Simulation summary

Formula, Symmetry, Case, Method, Remark, Result, lab value
C6H18B10O2, P-1, -, r2SCAN+rVV10, -, atomic volume 8.4 Å3/atom, "volume 9.27 Å³/atom (293 K, diffraction)"
Fe4Ti2O9, "P1, #1", element: O, r2SCAN+U, -, surface oxygen vacancy formation energy 5.46 eV, -
FeGa, R-3m, -, DFT (r2SCAN), -, maximum magnetic moment on an individual atom 2.68 μ_B; saturation magnetization 1.03 T; abs((N_↑ − N_↓)/(N_↑ + N_↓)) at E_F 64 %; E(lowest non-FM order) − E(FM) 7 meV per magnetic atom, -
Na3HoI6, "C2, #5", -, r2SCAN+rVV10, -, mass density 4.44 g/cm^3; E_compound − E_competing phases 10 meV/atom, -
Nb4Fe4Si7, I4/mmm, -, DFT (r2SCAN), -, mass density 6.63 g/cm^3; E_compound − E_competing phases -25 meV/atom; atomization energy per atom 5.67 eV per atom; N(E_F) 0.50 per eV per atom, -
Ba5OS4, I4, -, r2SCAN+rVV10, -, E_form -2.46 eV per atom, -
6-MnP4(1-12) slab, -, non-spin-polarized, DFT (r2SCAN), perhaps lowered by a distortion, surface energy 1.11 J/m^2, -
NaCuTe2, P4/nmm, -, hybrid DFT (HSE06), -, calculated band gap 0.00 eV, -
Ca2Ga3(100) slab, "Fdd2, #43", -, DFT (r2SCAN), -, E_vac − E_F 3.33 eV, -
B2 CaHg, -, -, r2SCAN+rVV10, -, mass density 7.71 g/cm^3; atomization energy per atom 2.09 eV per atom; N(E_F) 0.535 per eV per atom, -
thortveitite-type Zn2V2O7, -, -, DFT (r2SCAN), -, atomic volume 12.1 Å3/atom, volume 12.71 Å³/atom (diffraction)
In24Al7SbP32, "P-43m, #215", -, r2SCANh, -, total magnetic moment per atom 0.00 μB per atom, -
Ba4Cu, "C2/m, #12", -, r2SCAN+rVV10, the magnetic order is undecided, total magnetic moment per atom 0.07 μB per atom, -
wurtzite-stannite Ag2ZnGeS4, -, -, r2SCAN+rVV10, -, minimum site-exchange energy of two unlike atoms 0.43 eV, -
ZrFeIr, Imma, (100) surface, DFT (r2SCAN), -, E_vac − E_F 4.04 eV, -
BaTi4O9, Pmmn, -, r2SCAN+rVV10, -, compression modulus 158 GPa, -